- HfO$_4$W [I$\bar{4}$m2]: CHGNet 0.3.0 (machine-learned potential) (remark: doubtful: it relaxed to a cell whose proportions differ from the given one's by over 8%) elastic constant C$_{44}$ 26.76 GPa, VRH Poisson's ratio 0.395, polycrystalline P-wave velocity 4.604 km s⁻¹, speed of sound (shear waves, polycrystal) 1.915 km s⁻¹, Debye temperature from elastic constants 267.2 K
- Hf$_2$S$_3$Se$_3$Ta [P3m1], -3.6% (0001) biaxial strain: r2SCAN+rVV10 mean density of states in a window of roughly ±0.2 eV centred on E$_F$ 0.263 states/eV per atom
- Lu2CH2 [I-4m2]: PET-OMAD-S (machine-learned potential) cell volume per atom 19.0 Å³ per atom
- ordered Ta$_{0.5}$Nb$_{0.5}$P [Pmma]: PBE computed energy band gap 0.00 eV
- Mo$_5$Nb$_3$ [C2/m]: PET-MAD-S 1.6 (machine-learned potential) (remark: without LO-TO splitting) top zone-centre optical mode 214 cm^-1
- AlN$_6$Sc$_2$Y$_3$ [P3m1], ordered, space group P3m1, 7% unlike pairs: PET-MAD-S 1.6 (machine-learned potential) total energy minus that of the P3m1 configuration in which 29% of pairs are unlike 19.05 meV per atom
- MgZn3O4 [P3m1], +1% biaxial strain in the (0001) plane: WC computed energy band gap 1.09 eV; vs experiment: Mg0.25Zn0.75O (alloy, wurtzite, P63mc): band gap = 3.8 eV (film, 300 K, optical absorption)
- ordered Hf$_{0.5}$Zr$_{0.25}$Ti$_{0.25}$O$_2$ [P$\bar{4}$m2]: PBE heat of formation -3.25 eV/atom
- La2FeO4 [Fmmm]: PBEsol (remark: not the ground state) magnetic moment per atom 0.00 Bohr magnetons per atom
- double perovskite BiCl$_6$Cs$_2$Cu, at 2 GPa: PBE+D3 hole effective mass m$_h$* harmonically averaged over directions 0.450 mₑ
- LuScO3 [P3m1]: PBEsol average electron effective mass 0.99 mₑ
- AgH$_2$KO$_2$ [Pm]: PBE (remark: doubtful: it includes the strain energy of another functional's geometry) heat of formation -0.86 eV/atom
- ZnGe2O5 [P-1]: r2SCAN average electron effective mass 0.28 mₑ
- ordered MoS$_{0.75}$Te$_{1.25}$ [Cm], under uniaxial strain of -1.2% in the [010] direction: r2SCAN+rVV10 lattice parameter a 28.31 angstrom, b 3.358 angstrom, length of lattice vector c 5.885 angstrom, mass density 6.747 g/cm³, average distance from each atom to its closest neighbor 2.532 angstrom, shortest center-to-vertex distance in the Te coordination polyhedron 2.695 angstrom
- cadmoselite (cadmium selenide), under uniaxial strain of -3% in the [0001] direction: PBEsol lattice parameter a 4.338 angstrom, length of lattice vector c 6.802 angstrom, mass density 5.734 g/cm³, average distance from each atom to its closest neighbor 2.618 angstrom, shortest center-to-vertex distance in the Se coordination polyhedron 2.618 angstrom, maximum first-shell bond length around selenium 2.624 angstrom; vs experiment: unstrained CdSe (P63mc): density = 5.74 g/cm³ (300 K); unstrained CdSe (wurtzite, P63mc): a = 4.3, c = 7.007 Å
- Pt2SSe3 [Pm], Pm order with 33% unlike pairs: LDA cell volume per atom 19.1 Å³ per atom